Calculated properties

α-CsSnI3 (#221) (ε = +2.4% along [111], all other strain components zero) was studied in DFT-PBEsol (remark: doubtful), where its energy difference ΔE with respect to the unstrained lattice equals 1.864 meV/atom.
InAlPAs (#25) was studied in DFT (LDA), where its average volume per atom equals 23.5 Å³ per atom.
Ta2NbGe3Si3 (#5) (+0.5% [100] uniaxial strain) was studied in DFT-PBEsol, where its average volume per atom equals 15.1 Å³ per atom.
Within EAM (force field), 2H Cu3Al martensite (+0.5% (010) biaxial strain) is found to have an average volume per atom of 12.5 Å³ per atom.
Au4AgIn2Sn intermetallic (#25) (ε = -2.25% along [100], all other strain components zero) was studied in DFT (r2SCAN), where its mean NN distance equals 2.796 angstrom, its shortest Ag–X distance (X in the first shell) equals 2.831 angstrom and its largest Ag–ligand distance in the first coordination shell equals 3.020 angstrom.
Sc3InAlN5 (scandium indium aluminum nitride) (#8) was studied in DFT (r2SCAN), where its calculated smallest direct gap equals 2.120 eV.
A sheet of In2TeSe (+2% uniaxial strain in its plane, at right angles to a shortest lattice vector, other dimensions held) was studied in SevenNet-l3i5 (machine-learned potential), where its energy difference ΔE with respect to the unstrained lattice equals 1.800 meV/atom and its σ_2D (uniaxial, tensile positive) equals 0.746 N/m.
Within rev-vdW-DF2, SnCd3Se2Te2 (#99) (+1.6% [110] uniaxial strain) is found to have an average transverse strain of -0.368 %.
TiSiO4 (Cmmm) (-0.75% uniaxial strain along [100]) was studied in r2SCAN0, where its calculated E_gap equals 3.75 eV.
Within DFT-PBEsol, LaSc2S4I (#123) is found to have an elastic-constant Debye temperature T_D of 224.8 K.
TiSi3O8 (#71) (at the lattice parameters of SnSi3O8) was studied in DFT (r2SCAN), where its mean NN distance equals 1.810 angstrom and its average distance from the Ti site to its 6 nearest neighbors equals 1.949 angstrom.
Within DFT-PBE, CoPd intermetallic (#166) (+1.5% [0001] uniaxial strain) is found to have a net magnetic moment μ of 1.08 μB per atom. As measured, unstrained CoPd (alloy, Fm-3m) has a saturation moment per atom of 1.165 μB (magnetic induction).